At the WC level, NbMo2 (P-3m1) (remark: doubtful: it includes the strain energy of another functional's geometry) shows a heat of formation of -0.08 eV atom⁻¹.
At the GGA-PBE level, SnSi₇C₈ (F4̄3m, no. 216) shows a heat of formation of -0.03 eV atom⁻¹.
According to GGA-PBEsol, Ga₅Ba (P6/mmm, no. 191) has a heat of formation of -0.32 eV atom⁻¹.
At the MACE-MPA-0+D3(BJ) (machine-learned potential) level, AlGaO₃ (R3̄, no. 148) shows a heat of formation of -2.67 eV atom⁻¹.
At the DFT-LDA level, an isolated sheet of plumbous oxide (Pmn2₁, no. 31) (1-layer-thick film) (remark: doubtful: it includes the strain energy of another functional's geometry) shows a heat of formation of -1.21 eV atom⁻¹.
At the MACE-MPA-0 (machine-learned potential) level, Al₅Sb₂P₂As (C2, no. 5) shows a heat of formation of -0.38 eV atom⁻¹.
According to PET-MAD-S 1.6+D3(BJ) (machine-learned potential), a sheet of In4Ga2Se5S (Cm) (1 layer) has a heat of formation of -0.62 eV atom⁻¹.
At the GGA-PBEsol level, Sn₂Pb₃SeTe₄ (I4mm, no. 107) shows a heat of formation of -0.36 eV atom⁻¹.
At the vdW-DF-cx level, Ni₆Pt₃Fe₂Mn (Pmm2, no. 25) (remark: doubtful: it includes the strain energy of another functional's geometry) shows a heat of formation of -0.17 eV atom⁻¹.
According to SevenNet-l3i5 (machine-learned potential), LiGeTaO₅ (C2/c, no. 15) has a heat of formation of -2.32 eV atom⁻¹.
According to GGA-PBEsol, Hf₂PbSrO₆ (I4̄2m, no. 121) has a heat of formation of -3.08 eV atom⁻¹.
According to GGA-PBE, Pb6SSe5 (C2/m) has a heat of formation of -0.56 eV atom⁻¹.
According to GGA-PBE, NbTaLi₂O₆ (R3, no. 146) (remark: doubtful: it includes the strain energy of another functional's geometry) has a heat of formation of -2.67 eV atom⁻¹.
According to rev-vdW-DF2, Hg₁₀CdZnTe₁₂ (P1, no. 1) has a heat of formation of -0.21 eV atom⁻¹.
According to r²SCAN, Ti₄Si₃Ge (Fmmm, no. 69) has a heat of formation of -0.50 eV atom⁻¹.
According to GGA-PBEsol, an isolated sheet of PtSnNbSe₅S has a heat of formation of -0.47 eV atom⁻¹.
At the PET-OMat-S (machine-learned potential) level, CdPTe₃ (C2/m, no. 12) (remark: doubtful: it includes the strain energy of another functional's geometry) shows a heat of formation of -0.06 eV atom⁻¹.
According to GGA-PBEsol, Co₂Fe₅ (Fmmm, no. 69) (remark: doubtful: it includes the strain energy of another functional's geometry) has a heat of formation of 0.03 eV atom⁻¹.
According to PET-OMAD-S (machine-learned potential), Sn₃GaIn₂ (I4̄m2, no. 119) has a heat of formation of 0.04 eV atom⁻¹.
According to DFT-LDA, MoTaS₄ (Pmmn, no. 59) has a heat of formation of -1.26 eV atom⁻¹.
At the SevenNet-0 (machine-learned potential) level, TiZrCaBaO₆ (F4̄3m, no. 216) shows a heat of formation of -3.14 eV atom⁻¹.
According to DFT-LDA, Cs₃HF₂ (Immm, no. 71) has a heat of formation of -2.17 eV atom⁻¹.
According to GGA-PBE, Ni₂FeMn (P4/mmm, no. 123) has a heat of formation of -0.02 eV atom⁻¹.
According to PET-OMat-S+D3(BJ) (machine-learned potential), Al₂Sc₃InN₆ (Cm, no. 8) has a heat of formation of -1.38 eV atom⁻¹.
At the GGA-PBE level, GeCo (Pm3̄m, no. 221) (remark: doubtful) shows a heat of formation of 0.01 eV atom⁻¹.
At the rVV10 level, CsRb7O4 (R3m) (remark: doubtful: it includes the strain energy of another functional's geometry) shows a heat of formation of -1.11 eV atom⁻¹.
According to WC, SnGe₂N₄ (Cc, no. 9) (remark: doubtful: it includes the strain energy of another functional's geometry) has a heat of formation of 0.00 eV atom⁻¹.
In the lab, LiCl (Fm-3m) shows a formation enthalpy of -408.5 kJ/mol (compiled standard enthalpy). According to MACE-MPA-0 (machine-learned potential), LiCl (P63mc) has a heat of formation of -1.93 eV atom⁻¹.
At the PET-MAD-S 1.6+D3(BJ) (machine-learned potential) level, MoWS₄ (Pmma, no. 51) shows a heat of formation of -1.04 eV atom⁻¹.
At the GGA-PBE level, Li3In (Fm-3m) shows a heat of formation of -0.26 eV atom⁻¹.
At the DFT-LDA level, an isolated sheet of BiSnSbTe₄ (P2₁/m, no. 11) (1-layer-thick film) shows a heat of formation of -0.15 eV atom⁻¹.
According to GGA-PBEsol, Si₃Ge₂Sn (Imm2, no. 44) (remark: doubtful: it includes the strain energy of another functional's geometry) has a heat of formation of 0.09 eV atom⁻¹.